First-principles data

| Compound | Space group | Case | Functional | Remark | Result | experimental value |
|---|---|---|---|---|---|---|
| zirconium nitride | P6$_3$/mmc | - | r²SCAN | doubtful | mean Fermi velocity 4.912 10⁵ m/s | - |
| AuSb2 | Fm-3m | - | GGA-PBEsol | doubtful | mean Fermi velocity 11.19 10⁵ m/s | - |
| ordered Ta$_{0.5}$Nb$_{0.5}$Ru | P4/mmm | -3% isotropic strain within the (100) plane | GGA-PBE | doubtful | mean Fermi velocity 3.428 10⁵ m/s | - |
| Fe2CoPd | P4/mmm | - | DFT-LDA | doubtful | mean Fermi velocity 3.426 10⁵ m/s | - |
| copper gallium sulfide | P3m1 | - | DFT-LDA | - | mean Fermi velocity 2.445 10⁵ m/s | - |
| silver antimony telluride | R-3m | - | PBEsol+D3(BJ) | doubtful | mean Fermi velocity 6.534 10⁵ m/s | - |
| chromium nitride | Fm-3m | constrained to the NbN lattice | GGA-PBE | - | mean Fermi velocity 2.292 10⁵ m/s; spin polarisation near the Fermi level 79.52 %; largest spin moment on one atom 2.740 μB | unstrained CrN (orthorhombic antiferromagnetic, Pnma): ordered moment 2.36 μB (for Cr, neutron diffraction) |
| PbCdMg$_2$ | F-43m | - | revPBE | doubtful | mean Fermi velocity 8.555 10⁵ m/s | - |
| PdCo3 | Cmmm | - | RPBE | - | mean Fermi velocity 2.663 10⁵ m/s; spin polarisation near the Fermi level -77.51 %; largest spin moment on one atom 1.829 μB | - |
| BiAg$_2$Li | Fm-3m | - | GGA-PBE | - | mean Fermi velocity 7.795 10⁵ m/s | - |
| Au$_3$Cu | Pm-3m | - | GGA-PBEsol | - | mean Fermi velocity 8.959 10⁵ m/s; shear modulus (Hill average) 36.31 GPa; Young's modulus (Hill average) 101.8 GPa; elastic constant C11 203.5 GPa; elastic constant C12 157.9 GPa; elastic constant C44 49.57 GPa | - |
| manganese telluride | P6$_3$/mmc | - | WC | - | mean Fermi velocity 3.309 10⁵ m/s; largest spin moment on one atom 3.789 μB | ordered moment 5 μB (NiAs type, for Mn) |
| AsTe | P6$_3$/mmc | wurtzite input cell | GGA-PBEsol | - | mean Fermi velocity 5.853 10⁵ m/s; energy relative to the rocksalt structure 219.6 meV/atom | - |
| BiCuS$_2$ | P3m1 | - | r²SCAN | doubtful | mean Fermi velocity 3.887 10⁵ m/s | - |
| hcp tin | - | P = 1.5 GPa | r²SCAN | doubtful | mean Fermi velocity 13.46 10⁵ m/s | - |
| cadmium selenide | Fm-3m | - | GGA-PBE | - | mean Fermi velocity 4.251 10⁵ m/s | - |